Calculated properties

| Crystal | Symmetry | System | Theory | V/N [Å³/atom] | experiment |
|---|---|---|---|---|---|
| Ba3FeO5 | #69 | - | r2SCAN+U | 17.3 | - |
| CsFeSe2 | I-42d | - | r2SCAN+rVV10 | 31.5 | - |
| IrSi3P3 | Cm | - | r2SCAN+rVV10 | 16.6 | - |
| CaF4Sr | #123 | - | r²SCAN | 14.8 | - |
| barium monoferrite | #53 | - | r2SCAN+U | 15.5 | BaFe2O4 (Cmc21): volume = 15.40 Å³/atom (diffraction) |
| AcBr7Sn2 | #4 | - | r2SCAN+rVV10 | 31.8 | - |
| tin monoselenide | #164 | - | r2SCAN+rVV10 | 30.3 | SnSe (Fm-3m): volume = 27.27 Å³/atom (diffraction) |
| BrSb2Se | #166 | - | r2SCAN+rVV10 | 31.2 | - |
| GePtZr | #62 | - | PBE | 17.4 | volume = 16.91 Å³/atom (295 K, diffraction) |
| Cu2Ni3O8 | #12 | - | r²SCAN | 10.2 | - |
| As2SiTl2 | #72 | - | r2SCAN+rVV10 | 26.9 | - |
| La3Ni5Zn4 | #8 | - | r²SCAN | 16.7 | - |
| Br5F2KMo2 | #5 | - | r²SCAN | 26.2 | - |
| KLaNaNbO5 | #129 | - | r²SCAN | 15.4 | volume = 15.55 Å³/atom (diffraction) |
| NaNi2Se4 | #12 | - | r2SCAN+rVV10 | 21.0 | - |
| Na2S4W | #114 | - | PBE | 29.3 | - |
| As2O12W3 | #157 | - | r²SCAN | 15.4 | - |
| Cl6FeOs | #148 | - | r2SCAN+U | 21.7 | - |
| potassium hexaiodorhenate(IV) | #225 | - | PBE | 42.0 | K2ReI6 (Pc): volume = 38.75 Å³/atom (295 K, diffraction) |
| Cs3Au3Sb2 | R-3m | - | PBE | 39.3 | - |
| CuLuSi | #186 | - | r²SCAN | 17.1 | CuLuSi (P63/mmc): volume = 17.33 Å³/atom (diffraction) |
| scandium bismuthide | #194 | non-spin-polarized | r²SCAN | 27.7 | - |
| C5W3Zr2 | #194 | - | r²SCAN | 11.2 | - |
| Au4La3Pr2 | #193 | - | r²SCAN | 28.7 | - |
| Ta2NbPN | Cmcm | - | r²SCAN | 13.7 | - |
| sulvanite-type Cu3NbTe4 | - | - | HSE06 | 27.3 | - |
| CrF14Li2OTi2 | #88 | - | r2SCAN+rVV10 | 12.4 | - |
| Cl3CrRb | #63 | - | HSE06 | 27.9 | - |
| KNi2Te3 | P-3m1 | - | PBE | 29.4 | - |
| bismuth(III) oxide | #62 | - | r2SCAN+rVV10 | 16.6 | Bi2O3 (P-421c): volume = 16.88 Å³/atom (diffraction) |
| Ba2O6TiU | #71 | - | r2SCAN+U | 15.0 | - |
| As2Mg2Sr | #164 | - | r2SCAN+rVV10 | 24.8 | - |